formula & space group & system & theory & result & measured \\
\hline
orthorhombic Zn2MgO3 (110) & C2221 & 12.9 Å thick & HSE06 hybrid DFT & theoretical smallest valence-to-conduction band gap at the same k-point 3.006 eV & Zn2MgO3 (alloy, P63mc): band gap 3.99 eV (film, optical transmission) \\
tetragonal Pt2FeW & P4/mmm & - & MACE-MPA-0 (machine-learned potential) & lowest Γ-point phonon frequency excluding acoustic modes (imaginary reported as negative) 86.90 1/cm & - \\
Ta4AlC3 & P63/mmc & - & r²SCAN-L & average DOS within approximately ±0.4 eV of the Fermi level 0.327 states/eV per atom & - \\
InRhF6 & C2/m & sheet, 1 layer & HSE06+D3 & cleavage energy E_cl 0.21 J/m^2 & - \\